Formula  Symmetry  System  Functional  Result  measured
ScNaSi2O6 pyroxene  -  -  PBE  volume per atom 12 Å³/atom  volume = 11.38 Å³/atom (298 K, diffraction)
CuInF6  R-3  -  r2SCAN  site magnetic moment (max.) 1.24 Bohr magnetons; magnetisation μ0M 0.00 T; ferromagnetic stabilization energy relative to the lowest competing magnetic order -4 meV per magnetic atom  -
rhombohedral Bi2CdMg2  R3m, #160  -  r2SCAN  E_f -0.1 eV/atom  -
KBaBiCl6  P-31c  -  r2SCAN  net magnetic moment μ 0.0 μB per atom  -
quadruple perovskite Fe4Cu3CaO12  Im-3, #204  -  r2SCAN+U  bulk modulus B 200 GPa  -
monoclinic MnBiSe2I  C2/m, #12  -  r2SCAN  computed direct band gap 1.59 eV  -
trigonal KCdAu3C6N6  P312, #149  -  r2SCAN  E_f 0.1 eV/atom  -
tetragonal CuNiTi  I4mm, #107  -  PBE  E_f -0.3 eV/atom  -
rhombohedral LiOCN  R3m, #160  -  PBE  volume per atom 11 Å³/atom  -
orthorhombic PdNiFe  Imm2, #44  -  r2SCAN  volume per atom 13 Å³/atom  -
orthorhombic Pd2CoMn3As3  Amm2, #38  -  r2SCAN  E_f -0.4 eV/atom  -
Cs10Fe2O3Te5  P-3m1  -  r2SCAN+rVV10  net magnetic moment μ 0.0 μB per atom  -
Rb7Au5O2  Immm  -  PBE  net magnetic moment μ 0.0 μB per atom  -
tetragonal Mn5Sr5O13  P4/m, #83  double counting: following, kelvin: 600  PBEsol+DMFT at 600 K  share of the density of states projected onto magnetic ions at the poorer edge of that gap 54 %  -
rhombohedral SnTlLi5  R3m, #160  -  r2SCAN  ρ 4.64 g/cc; decomposition energy (negative if stable) -6 meV per atom; E_coh per atom 2.26 eV/atom; N(EF) 0.22 per eV per atom  -
tetragonal Bi2O2Te  I4/mmm, #139  -  r2SCAN  volume per atom 20 Å³/atom  -
rhombohedral Cs3SbF6  R3, #146  -  DD-r2SCANH with spin-orbit coupling  computed band gap 8.1 eV  -
trigonal La3CsO4F2  P-3m1, #164  -  r2SCAN+rVV10  net magnetic moment μ 0.0 μB per atom  -
ZnSeO3·H2O  P21/c  -  r2SCAN+rVV10  E_f -1.2 eV/atom  formation enthalpy = -931.01 kJ/mol for ZnSeO3(H2O) (single crystal, 298 K, solution calorimetry)
orthorhombic Fe2TlS3  Cmcm, #63  -  r2SCAN  magnetisation μ0M 0.00 T  -
monoclinic NiCaF5  C2/c, #15  -  r2SCAN+U  net magnetic moment μ 0.0 μB per atom  -
hexagonal HfU3Sb5  P6_3/mcm, #193  -  PBE  net magnetic moment μ 0.9 μB per atom  -
Rb2ZnGeSe4  I-42m  -  r2SCAN  r2SCAN high-frequency relative permittivity 5.03  -
monoclinic RuFe2Ca2O8  C2, #5  -  r2SCAN  ρ 4.36 g/cc; E_coh per atom 5.27 eV/atom  -
hexagonal ZnCeSi  P6_3/mmc, #194  -  r2SCAN  volume per atom 22 Å³/atom  -
trigonal Lu2H2TeSe  P3m1, #156  -  r2SCAN  αV/3 at 300 K (r2SCAN, full QHA) 12.7 10⁻⁶/K; proportion of the expansion from positive-γ modes canceled by negative-γ modes at 300 K in r²SCAN 0.0 %  -
La6Ru3I2  P-3m1  -  PBEsol  volume per atom 30 Å³/atom  -
cubic CrLa2H6  Fm-3m, #225  -  r2SCAN  E_f -0.5 eV/atom  -
monoclinic MgBaLi4Te4  P2/m, #10  -  HSEsol  computed band gap 2.4 eV  -
tetragonal NiTl2Cl5  P4/mmm, #123  -  r2SCAN+U  ρ 4.79 g/cc; decomposition energy (negative if stable) 135 meV per atom  -
rhombohedral SnCu2S4  R-3m, #166  -  PBE  net magnetic moment μ 0.0 μB per atom  -
orthorhombic Ir2YB2  Fddd, #70  -  r2SCAN  E_f -0.8 eV/atom  -